Simulation summary

T′-lanthanum cuprate, +2% biaxial strain in the (110) plane
functional: r²SCAN
remark: without LO-TO splitting
top optical phonon: 479 cm⁻¹
measured: unstrained La2CuO4 (Cmce): highest zone-centre phonon 684 cm⁻¹ (10 K, infrared reflectance with Kramers-Kronig analysis)

ordered In₀.₇₅Al₀.₂₅Sb₀.₆₂₅As₀.₃₇₅ (Cm, No. 8)
functional: r²SCANh
calculated smallest direct gap: 0.659 eV

SnSe2 (R-3m)
functional: optB88-vdW
volume: 28 Å³ per atom
measured: SnSe2 (P-3m1): volume 25.74 Å³/atom (diffraction)

NbNiGe (F-43m)
functional: PBEsol
elastic constant C44: 76.08 GPa
Drude plasma energy (mean over directions): 4.208 eV
resistivity times mean free path, ρλ (mean over directions): 9.360 10⁻¹⁶ Ω m²
Poisson's ratio (Hill average): 0.323
longitudinal speed of sound in a polycrystal: 5.850 km/s
transverse speed of sound in a polycrystal: 2.991 km/s

VW (R-3m, No. 166), 4 + 4 superlattice
functional: PBEsol
density of states within about 0.4 eV of the Fermi level: 0.891 states/eV per atom

Ba₂AlNbO₆ (barium aluminum niobate) (P4/mmm, No. 123)
functional: LDA
mean electron mass: 0.40 electron masses

PtS (P42/mmc), -3% biaxial strain in the (100) plane
functional: M11
calculated band gap: 6.1 eV
measured: unstrained PtS (P42/mmc): band gap 0.64 eV (thermal gap)

Sc₂B₃C (Imm2, No. 44)
functional: PET-OMAD-S (machine-learned potential)
remark: without LO-TO splitting
top optical phonon: 878 cm⁻¹

Ba10MgCd (I4/mmm)
functional: MACE-MPA-0 (machine-learned potential)
remark: without LO-TO splitting
top optical phonon: 145 cm⁻¹

ScAlO₃ (scandium aluminate) (P2₁/m, No. 11)
functional: vdW-DF-C09
remark: doubtful: it includes the strain energy of another functional's geometry
energy of formation: -3.5 eV per atom

BeZn₂CdSeTe₃ (Pm, No. 6)
functional: HLE16
mean electronic relative permittivity: 6.049
long-wavelength refractive index (mean over directions): 2.459

Sc5FeS6 (P-31m)
functional: PBEsol
remark: not the ground state
bulk modulus: 105 GPa

ZrTiTa4Mo6 (C2/m)
functional: PBEsol
lowest optical phonon at the zone centre (negative if imaginary): 108.2 cm⁻¹

WB₂ (tungsten diboride) (R-3m, No. 166)
functional: PBEsol
energy of formation: -0.4 eV per atom

BaMgAg2 (R-3m)
functional: LDA
energy of formation: -0.3 eV per atom

InGa5PSb5 (P3m1)
functional: HSE06
calculated band gap: 0.0 eV

PbSnSSe (R3m, No. 160)
functional: PBEsol
bulk modulus: 57 GPa

NiAs-type barium monoxide, +1% biaxial strain in the (10-10) plane
functional: AM05
lowest optical phonon at the zone centre (negative if imaginary): 79.23 cm⁻¹

HfCu (P4/nmm, No. 129)
functional: r²SCAN+rVV10
volume: 16 Å³ per atom

TiCr₅ (C2/m, No. 12)
functional: HSEsol
volume: 12 Å³ per atom

InSiTe₃ (R-3, No. 148)
functional: r²SCAN+rVV10
calculated band gap: 1.0 eV

Sc₃SiTe₂ (Immm, No. 71)
functional: r²SCAN
lowest optical phonon at the zone centre (negative if imaginary): 78.66 cm⁻¹

IrTeBr (P3m1, No. 156), on the lattice of IrTeCl
functional: r²SCAN+D3(BJ)
mean distance to the nearest neighbour: 2.591 Å
mean distance from the Br site to its 3 nearest neighbours: 2.661 Å

Pd4PtAg4 (I4/mmm), -1% uniaxial strain along [001]
functional: PBEsol+DMFT
largest lasting moment of a d shell in the paramagnet: 0.034 μB
largest instantaneous moment of a d shell: 0.645 μB
mass enhancement of the quasiparticles: 1.043